First-principles data

Calculations on K7Sc15S18 (P31m, No. 157) with r²SCAN+rVV10 yield a calculated band gap Eg of 0.00 eV.
Calculations on CsK4SbTe (P4/mmm, No. 123) with HSE06+D3 yield a calculated band gap Eg of 1.35 eV.
With HSE06 hybrid DFT, we obtain for Sr2PbSnTe4 (R-3m, No. 166) a calculated band gap Eg of 1.87 eV.
With HSE06 hybrid DFT, we obtain for K2PdSi5S12 (I4/mcm, No. 140) a calculated band gap Eg of 3.11 eV.
Calculations on Li4Zn3S5 (P-4m2, No. 115) with HSE06 hybrid DFT yield a calculated band gap Eg of 3.59 eV.
With r2SCAN meta-GGA, we obtain for HfRu8Si7 (R3) a calculated band gap Eg of 0.14 eV.
Calculations on Al3O4 (P21/m, No. 11) with r²SCAN+rVV10 yield a calculated band gap Eg of 0.00 eV.
Calculations on ilmenite AgSbO3 (R-3) with HSE06 hybrid DFT yield a calculated band gap Eg of 1.80 eV. Experiment gives AgSbO3 (R-3) a band gap of 2.5 eV (ilmenite, ceramic, 300 K, spectroscopic ellipsometry).
With r2SCAN meta-GGA, we obtain for CuBe3Zn2 (R-3m, No. 166) a calculated band gap Eg of 0.00 eV.
With HSE06 hybrid DFT, we obtain for CsRbZn8Sb2Te6O32 (P2, No. 3) a calculated band gap Eg of 2.78 eV.
With r2SCAN meta-GGA, we obtain for LaCuSe2 (P21/c, No. 14) a calculated band gap Eg of 1.20 eV.
With HSE06 hybrid DFT, we obtain for InBrCl2 (Cccm) a calculated band gap Eg of 4.18 eV.
Calculations on BaAgScTe3 (Cmcm, No. 63) with HSE06 hybrid DFT yield a calculated band gap Eg of 1.05 eV.
With r²SCAN+rVV10, we obtain for CaLaAsTe (F-43m, No. 216) a calculated band gap Eg of 0.88 eV.
Calculations on CuAl2Sn2As5 (C2, No. 5) with HSE06 hybrid DFT yield a calculated band gap Eg of 0.94 eV.
With HSE06 hybrid DFT, we obtain for CdZnSn2O6 (Ibca, No. 73) a calculated band gap Eg of 2.19 eV.
With r2SCAN meta-GGA, we obtain for KSrTiTaN4 (P4/nmm) a calculated band gap Eg of 0.00 eV.
Calculations on Ac2Ti3O9 (I4/mcm, No. 140) with r2SCAN meta-GGA yield a calculated band gap Eg of 2.54 eV.
Calculations on Sc3InO6 (Ia-3, No. 206) with HSE06 hybrid DFT yield a calculated band gap Eg of 4.70 eV.
With DD-RSH-CAM with spin-orbit coupling, we obtain for ZnBeS2 (I-42d, No. 122) a calculated band gap Eg of 4.71 eV.
With r2SCAN meta-GGA, we obtain for Be3AsN (R3c, No. 161) a calculated band gap Eg of 1.12 eV.
Calculations on A-type dysprosium(III) oxide with HSE06 hybrid DFT (remark: 4f levels left out) yield a calculated band gap Eg of 5.77 eV. When Dy2O3 (Ia-3) is measured, the band gap is 4.9 eV (optical edge).
Calculations on Ca6La14BeSn7O42 (P1, No. 1) with HSE06 hybrid DFT yield a calculated band gap Eg of 5.57 eV.
With HSE06 hybrid DFT, we obtain for LiAgF4 (P21/c, No. 14) a calculated band gap Eg of 3.18 eV.